[DFT-PBEsol] Ga4Al2AsSb5 in P3m1, no. 156 (remark: without LO-TO splitting): ω_max(Γ) = 326 cm⁻¹
[PET-OMat-S (machine-learned potential)] KLiSn2Br6 in R3, no. 146 (remark: without LO-TO splitting): ω_max(Γ) = 180 cm⁻¹
[rVV10] MgTl2S4 in R-3m, no. 166 (remark: without LO-TO splitting): ω_max(Γ) = 334 cm⁻¹
[DFT-PBEsol] Cd2Zn4S3Se3 in P3m1, -0.5% biaxial strain in the (10-10) plane (remark: without LO-TO splitting): ω_max(Γ) = 323 cm⁻¹
[PET-MAD-S 1.6+D3(BJ) (machine-learned potential)] orthorhombic silicon(IV) sulfide in Ibam, no. 72, ε = +3% along [100], all other strain components zero (remark: without LO-TO splitting): ω_max(Γ) = 627 cm⁻¹ [measured: unstrained SiS2 (bulk chain structure of edge-sharing tetrahedra, Ibam): highest zone-centre phonon = 630 cm⁻¹ (Raman)]
[PET-OMAD-S (machine-learned potential)] chalcopyrite CGSe, at 1 GPa (remark: without LO-TO splitting): ω_max(Γ) = 245 cm⁻¹ [measured: CuGaSe2 (I-42d) at ambient pressure: highest zone-centre phonon = 257 cm⁻¹ (polarised infrared reflectivity)]
[DFT (LDA)] AgIn2AsS2 in I-4m2, no. 119 (remark: without LO-TO splitting): ω_max(Γ) = 304 cm⁻¹
[PET-MAD-S 1.6 (machine-learned potential)] In2GaSb3 in Cmc2_1, no. 36 (remark: without LO-TO splitting): ω_max(Γ) = 206 cm⁻¹
[EAM (force field)] ZrTiAg in I4mm (remark: without LO-TO splitting): ω_max(Γ) = 222 cm⁻¹
[DFT-PBEsol] La2AlInO6 in R-3, no. 148 (remark: without LO-TO splitting): ω_max(Γ) = 686 cm⁻¹
[DFT-PBEsol] LuTi2Mn3 in P4/mmm, no. 123 (remark: without LO-TO splitting): ω_max(Γ) = 247 cm⁻¹
[optB88-vdW] VNO in I4_1md, no. 109 (remark: without LO-TO splitting): ω_max(Γ) = 821 cm⁻¹